Calculated properties

When Al0.5In0.5N (alloy, wurtzite, P63mc) is measured, the optical gap is 2.56 eV (film, sputtered on sapphire, degenerate n-type 10^20-10^21 cm-3, Burstein-Moss shifted). According to DFT-HSE06, InAlN2 (P-4m2) has a computed minimum direct energy gap of 2.258 eV.

According to PET-MAD-S 1.6 (machine-learned potential), trigonal Sn3Si3C4Ge2 (#156) (pressure: 10 GPa) has a volume of 15.1 A^3/atom.

At the PET-OMat-S (machine-learned potential) level, CuPt-ordered In0.5Ga0.5Sb (-2% (0001) biaxial strain) shows a volume of 32.4 A^3/atom.

According to DFT-PBE, trigonal CsLiSO (#156) has a volume of 26.1 A^3/atom.

When unstrained NiFe (P4/mmm) is measured, the volume is 11.49 Å³/atom (diffraction). At the EAM (force field) level, L10 NiFe (#123) ([001] axis strained uniaxially by +1.6%) shows a volume of 11.4 A^3/atom.

According to WC, cubic NiPdSi (#216) has a N(E) within ~0.2 eV of EF of 0.655 states/eV per atom and a Fermi-surface average of vF of 4.738 10⁵ m/s.

According to DFT-PBE, trigonal CdCo5O6 (#156) (pressure: 8 GPa) has a volume of 11.7 A^3/atom.

When MoO3 (Pnma) is measured, the volume is 12.69 Å³/atom (diffraction). According to rev-vdW-DF2, ε-molybdenum trioxide has a volume of 12.8 A^3/atom.

According to DFT (LDA), tetragonal Ge2CO2 (#119) (-0.8% (001) biaxial strain) has an E_strain of 1.426 meV atom⁻¹ and a mean biaxial stress (tension positive) of -2.521 GPa.

According to DFT-r2SCAN, body-centered cubic silver has a N(E) within ~0.2 eV of EF of 0.271 states/eV per atom, a Fermi-surface average of vF of 14.44 10⁵ m/s and a total energy with respect to the R-3m structure of 28.12 meV atom⁻¹.

At the vdW-DF level, trigonal Ge2As2Te5 (#156) (ordered, space group P3m1, 29% unlike pairs) (remark: doubtful: it includes the strain energy of another functional's geometry) shows an energy relative to the P-3m1 ordering with 29% unlike pairs of -10.69 meV atom⁻¹.

According to WC, trigonal PbMgSeTe (#156) has a mh* (harmonic average over directions) of 0.444 mₑ.

In experiments on ScN (Fm-3m), the highest zone-centre phonon is 340.7 cm⁻¹ (film, spectroscopic ellipsometry). According to PET-OMAD-S (machine-learned potential), h-scandium nitride (remark: without LO-TO splitting) has an ω_max(Γ) of 508 1/cm.

At the DFT-PBEsol level, Ge4C (Imma) shows a ΔEf of 0.63 eV per atom.

According to LDA (VWN), CaCdBr4 (P2/m) has a computed minimum direct energy gap of 2.734 eV.

At the r²SCAN+rVV10 level, Ti4O5 (I4/m) shows a N(E) within ~0.2 eV of EF of 0.434 states/eV per atom.

According to rigid-ion Morse (force field), cubic zinc metatitanate (#221) (pressure: 8 GPa) has a volume of 10.7 A^3/atom.

At the DFT-PBE level, GaAlN2 (P3m1) (+2% biaxial strain in the (0001) plane) shows a CBM effective mass of 0.21 mₑ.

According to DFT-r2SCAN, eta-AuSn4 (#68) (+1% (001) biaxial strain) has a computed electronic band gap of 0.00 eV.

According to DFT-PBE, zinc-blende germanium carbide (#216) (-2% (001) biaxial strain) has a volume of 11.9 A^3/atom.

At the DFT-r2SCAN level, K5AgS3 (P-62m) shows a ΔEf of -0.98 eV per atom.

According to DFT-PBE, trigonal FeRhNi2 (#156) has a resistivity–mean free path product in the basal plane of 6.134 10⁻¹⁶ Ω m² and an out-of-plane (c-axis) ρλ product of 13.43 10⁻¹⁶ Ω m².

According to MEAM (force field), monoclinic Fe5Co3 (#12) (+2.4% (001) biaxial strain) has an E_strain of 12.96 meV atom⁻¹ and a mean biaxial stress (tension positive) of 7.223 GPa.

According to DFT-PBEsol, orthorhombic ordered Sc0.6Al0.4N (#71) (+1% (001) biaxial strain) has a longest N bond length in the first coordination shell of 2.247 angstrom and an εzz (z normal to the (001) plane) of -0.413 %.